| Compound | Space group | System | Functional | Remark | Cell volume per atom [Å³/atom] | measured |
|---|---|---|---|---|---|---|
| ScPt2In | Cmcm | - | r²SCAN | - | 17.5 | - |
| BaSr2Sc4O9 | R-3m | - | TM | - | 14.2 | - |
| ZnCuGaAl | Cmme | - | PET-OMat-S (machine-learned potential) | doubtful: it relaxed to a cell whose proportions differ from the given one's by over 8% | 15.0 | - |
| Cs2PbZn2Se3S | Cm | - | r²SCAN | - | 30.2 | - |
| B2 CoGa | Pm-3m | uniaxial strain ∥ [001]: -1% | HSE06 | - | 11.4 | unstrained CoGa (Pm-3m): volume 11.98 Å³/atom (diffraction) |
| SrZn2PbTeSe3 | Pm | - | r²SCAN | - | 28.9 | - |
| RbCaAuS2 | Cmme | - | PBEsol | - | 28.8 | - |
| Cu3Ag3O2 | P1 | - | MACE-MPA-0 (machine-learned potential) | - | 13.4 | - |
| ordered Ga0.25Al0.75N | I-42m | - | PBEsol | - | 10.7 | - |
| Sn3S3Se2Te | P3m1 | - | LDA | - | 24.0 | - |
| ordered Hg0.25Zn0.75S0.75Te0.25 | P3m1 | - | BEEF-vdW | - | 24.6 | - |
| Sn3S5Se | P31m | under biaxial strain of +0.75% in the (0001) plane | r²SCAN+D3(BJ) | - | 23.8 | - |
| Nb3Ru4Ag | I4/mmm | - | r²SCAN+SOC | - | 15.6 | - |
| BaPdO3 | P63mc | - | MACE-MPA-0 (machine-learned potential) | - | 15.9 | - |
| ordered Ga0.5Al0.5P0.75Sb0.25 | C2 | - | HSE06 | - | 22.4 | - |
| FeSn4 | I4/mmm | - | PET-OMat-S (machine-learned potential) | - | 23.7 | - |